{"formula": "hexagonal diamond elemental silicon", "xc": "SCC-DFTB (tight binding)", "computed energy band gap [eV]": 1.26, "experimental value": "band gap = 1.2 eV (4-layer polytype, optical transmission)"}